1. Sr2AgSb in R-3m: LAK (remark: doubtful: the gap is so narrow that the bands may be inverted) hole mass (harmonic mean over directions) 0.091 m_e
2. intermetallic ScHfAuZn in P4mm: r2SCAN meta-GGA Drude plasma energy (mean over directions) 3.609 eV, Drude plasma energy (in the basal plane) 3.849 eV, Drude plasma energy (along c) 3.073 eV, resistivity times mean free path, ρλ (mean over directions) 13.81 10⁻¹⁶ Ω m², resistivity times mean free path, ρλ (in the basal plane) 12.43 10⁻¹⁶ Ω m², resistivity times mean free path, ρλ (along c) 17.75 10⁻¹⁶ Ω m²
3. V3InO6 (vanadium indium oxide) in R3: DFT (PBEsol) density of states within about 0.2 eV of the Fermi level 0.654 states/eV per atom, spin polarisation near the Fermi level 99.99 %, shear modulus (Hill average) 63.39 GPa, Young's modulus (Hill average) 173.0 GPa, elastic constant C11 307.1 GPa, elastic constant C12 189.8 GPa
4. intermetallic Ba4ZnCd3Sn4 in Imm2: MACE-MPA-0 (machine-learned potential) highest zone-centre vibration of the computed cell 147.0 cm⁻¹
5. ordered AlP0.75As0.25 in Amm2, ε_biax = -3% in the (010) plane: GFN1-xTB (tight binding) energy relative to the unstrained cell 17.07 meV/atom, mean in-plane stress, positive in tension -4.329 GPa
6. ordered In0.5Al0.5S in C2/c: AK13 (remark: doubtful) hole mass (harmonic mean over directions) 0.337 m_e
7. Al2CTe in I-42d: DFT (PBEsol) (remark: without LO-TO splitting) highest zone-center phonon frequency 722 cm-1
8. Sr2AuSb (strontium gold antimonide) in P4/mmm: vdW-DF3-opt2 (remark: without LO-TO splitting) highest zone-center phonon frequency 147 cm-1
9. K2ThIBr5 in Cm: rVV10 highest zone-centre vibration of the computed cell 171.1 cm⁻¹, energy of mixing from K2ThI6 and K2ThBr6 in the P-31m structure 0.403 meV/atom
10. NaLa2FeO6 (sodium lanthanum iron oxide) in R-3: r2SCANh volume 12.2 Å³/atom
11. SrIrCoSi2 (strontium iridium cobalt silicide) in I-4m2: DFT (PBEsol) (remark: without LO-TO splitting) highest zone-center phonon frequency 414 cm-1
12. Cs2TiF4Cl2 in C2/m, under 3 GPa pressure: PET-OMat-S (machine-learned potential) volume 21.3 Å³/atom
13. Sn3PtS7Te in R3m: DFT-LDA (remark: doubtful: it includes the strain energy of another functional's geometry) formation energy -0.43 eV/atom
14. ordered Hg0.25Cd0.75Te in Amm2: DFT (PBEsol) lowest optical phonon at the zone centre (negative if imaginary) 21.55 cm⁻¹, mean lattice thermal conductivity at 300 K 2.277 W/(m K), mean lattice thermal conductivity at 300 K with a single isotope of each element 2.293 W/(m K)
15. Ba2PdCuP2 in P-6m2: PET-OMat-S (machine-learned potential) volume 24.3 Å³/atom
16. FrBe2BO3F2 in R32: HSE06 hybrid DFT volume 14.2 Å³/atom
17. KRbH2F4 in I422: PET-MAD-S 1.6 (machine-learned potential) bulk modulus 31 GPa
18. SrSnSe2 in Cm: DFT-LDA formation energy -1.26 eV/atom
19. Li4HF3 in Pm-3m, applied [110]–[001] shear of +0.75%: HSE06 hybrid DFT calculated smallest direct gap 8.599 eV, energy relative to the unstrained cell 0.087 meV/atom, shear stress 0.463 GPa
20. Sr2NF in R-3m, lattice fixed to that of Ba2NF: r2SCAN meta-GGA mean distance to the nearest neighbour 2.769 Å, mean distance from the Sr site to its 6 nearest neighbours 2.848 Å
21. AlN (aluminum nitride): MS1 volume 10.4 Å³/atom; vs experiment: volume 10.43 Å³/atom (diffraction)
22. Te2SeSO8 in Cm: HSE06 hybrid DFT calculated band gap 4.18 eV
23. La2Rh2AlSi (lanthanum rhodium aluminum silicide) in P4mm: HSE06 hybrid DFT density of states within about 0.2 eV of the Fermi level 0.366 states/eV per atom, shear modulus (Hill average) 43.34 GPa, Young's modulus (Hill average) 106.8 GPa, elastic constant C11 167.8 GPa, elastic constant C12 62.77 GPa, elastic constant C13 36.35 GPa
24. Be2Zn2SeS3 in Cm: r2SCAN meta-GGA volume 17.6 Å³/atom